Simulation summary

compound; symmetry; case; method; result; experiment
ScMnB4; Pbam; -; r2SCAN; net magnetic moment μ 0.00 μB per atom; -
LiMnPtSn; F-43m; -; r2SCAN; "density 9.77 g/cc; formation energy with respect to competing phases -39 meV per atom; atomization energy per atom 4.04 eV/atom; density of states at the Fermi level 0.24 per eV per atom"; -
Ba4As2Te; I-42d; -; r2SCANh; atomic volume 37.4 Å^3/atom; -
Sc4TeSe2; Cmcm; -; r2SCAN+rVV10; "rigidity modulus 33 GPa; elastic modulus 86 GPa"; -
PbB2O4; P2/c; (001) surface; r2SCAN; surface energy 0.24 J m-2; -
BeGaAsTe (11-20); R3m; -; r2SCAN+rVV10; valence band maximum below the vacuum level 5.33 eV; -
InPO4; I41/amd; -; an optimally tuned hybrid (PBE-based); "short-range HFX fraction αSR (tuned) 31.4 %; WF spread Ω for the orbital used to tune the hybrid 0.87 Å²"; -
Hf3Zr9O4 (01-15); R32; -; r2SCAN; surface energy 2.11 J m-2; -
Pd5Ge2 (110); C2/c; -; r2SCAN; surface energy 1.29 J m-2; -
W3P (001); P4/nmm; -; r2SCAN; work function Φ 4.75 eV; -
Nb4PS4; I4/mcm; -; r2SCAN; net magnetic moment μ 0.00 μB per atom; -
Ti2VC3; P-3m1; -; r2SCAN; "density 5.22 g/cc; formation energy with respect to competing phases 15 meV per atom; atomization energy per atom 6.99 eV/atom; density of states at the Fermi level 0.35 per eV per atom"; -
LaIrS; P213; -; r2SCAN; "density 9.72 g/cc; atomization energy per atom 5.87 eV/atom"; -
Al12C5S8 (100); I-4; -; r2SCAN+rVV10; surface energy 1.67 J m-2; -
Ca2BiI; R-3m; -; r2SCAN+rVV10; calculated bandgap energy 1.28 eV; -
Bi2MgCd2Br12; P-31m; -; r2SCAN; net magnetic moment μ 0.00 μB per atom; -
Sc2SiSb (010); Cmcm; -; PBEsol; surface energy 0.50 J m-2; -
ScGe2Te2; R-3m; -; PBEsol; "density 5.38 g/cc; formation energy with respect to competing phases 67 meV per atom; density of states at the Fermi level 0.16 per eV per atom"; -
BaSr2RhPd2B3N3; P-4m2; -; r2SCAN; net magnetic moment μ 0.00 μB per atom; -
Sr2Ca2GeTe2; Fdd2; -; r2SCAN+rVV10; atomic volume 31.5 Å^3/atom; -
BaBiO3; P-1; -; r2SCAN; atomic volume 17.0 Å^3/atom; BaBiO3 (C2/m): volume 16.51 Å³/atom (diffraction)
CuAl3O6; Cm; -; r2SCAN; "largest local moment 1.06 Bohr magnetons; net magnetization 0.00 T; energetic preference for ferromagnetism over the lowest-lying alternative ordering -4 meV per magnetic atom"; -
Ba3V6O17(O2); P1; neutral vanadium vacancy; r2SCAN; change in total cell magnetization due to one vacancy 1 Bohr magnetons; -
Na8Bi3Nb5O24; R3; -; r2SCAN; bulk modulus 77 GPa; -
Hf4C2O; C2/m; -; r2SCAN; net magnetic moment μ 0.00 μB per atom; -
NiNbO4; C2/m; -; r2SCAN; E_f -2.08 eV/atom; -
NaCuIn2S4; I-42m; -; PBEsol; net magnetic moment μ 0.00 μB per atom; -
Zr5Ge3; I4/mcm; -; r2SCAN; atomic volume 19.6 Å^3/atom; -
MgPtZn2; I4/mmm; -; PBEsol; "density 10.01 g/cc; formation energy with respect to competing phases 3 meV per atom; density of states at the Fermi level 0.24 per eV per atom"; -
Na2Li9MgV11SiO36; P1; -; r2SCAN; net magnetic moment μ 0.00 μB per atom; -
Ni12Cu2Al13Ge2; P-3m1; -; r2SCAN; net magnetic moment μ 0.00 μB per atom; -
InOCl; Pmmn; -; G0W0@r2SCAN, before the exciton; calculated G0W0 band gap without excitonic effects 4.34 eV; -